DFT results

| crystal | space group | method | G [GPa] | Young's modulus E [GPa] | experiment |
|---|---|---|---|---|---|
| Ta-Nb-Ru compound Ta4Nb4Ru | No. 139 | r2SCAN | 52 | 143 | - |
| Mg3HgO4 | Pmn21 | r2SCAN | 38 | 103 | - |
| lead titanium oxide (PbTi2O6) | No. 60 | r2SCAN | 75 | 199 | - |
| Y15CrAu16 | Fm-3m | PBEsol | 32 | 86 | - |
| magnesium cadmium zinc telluride (MgCdZn2Te4) | No. 82 | r2SCAN+rVV10 | 18 | 48 | - |
| ordered Hf0.125Zr0.875N | No. 225 | r2SCAN | 160 | 401 | - |
| iron dititanate | No. 15 | r2SCAN+U | 68 | 181 | - |
| Zr4C3Bi | No. 194 | r2SCAN | 97 | 244 | - |
| tetragonal molybdenum digermanide | - | r2SCAN | 151 | 353 | - |
| CaHfS3 | Pnma | r2SCAN+rVV10 | 46 | 115 | - |
| InZr3N2 | P63/mmc | PBEsol | 98 | 246 | - |
| hafnium osmium germanide (HfOsGe) | No. 189 | r2SCAN | 110 | 283 | - |
| epsilon-iron monosilicide | - | r2SCAN | 134 | 328 | shear modulus = 116.5 GPa (ultrasonic interferometry with synchrotron X-rays), Young's modulus = 310 GPa |
| potassium erbium tungstate | No. 15 | r2SCAN | 44.5 | 117 | - |
| ordered Hg0.75Zn0.25Se | No. 121 | r2SCAN | 17 | 45 | - |
| cesium sodium selenide (CsNaSe) | No. 129 | r2SCAN | 10 | 25 | - |
| Sc3InO2 | Pmmn | r2SCAN | 31 | 82 | - |
| hafnium tin oxide (Hf7SnO16) | No. 1 | r2SCAN | 92 | 239 | - |
| MoNiP8 | P-31c | r2SCAN | 114 | 271 | - |
| ScRh4In3 | Im-3m | r2SCAN | 39 | 110 | - |
| bismuth manganese vanadium oxide (Bi7MnV8O32) | No. 1 | r2SCAN | 34 | 89 | - |
| barium ruthenium oxide (Ba4Ru3O10) | No. 64 | r2SCAN | 49 | 127 | - |
| Mo3Ir | Pm-3n | PBEsol | 120 | 319 | - |
| Li-Ga compound Li3Ga2 | No. 166 | r2SCAN | 39 | 90 | - |
| lanthanum niobium antimonide (La3NbSb5) | No. 193 | r2SCAN+rVV10 | 38 | 96 | - |
| samarium indium sulfide (SmInS3) | No. 26 | r2SCAN | 32 | 83 | - |
| Cu2ZnGeTe3S | No. 1 | r2SCAN | 29 | 74 | - |
| lithium copper oxide (Li3CuO3) | No. 136 | r2SCAN+U | 37 | 98 | - |
| Hf2BN | No. 63 | r2SCAN | 147 | 363 | - |
| Y2B3C2 | No. 65 | LDA | 67 | 178 | - |
| plutonium aluminum germanide (PuAl2Ge) | No. 123 | r2SCAN | 65 | 154 | - |
| Ta4FeCu | P4/mcc | r2SCAN | 79 | 211 | - |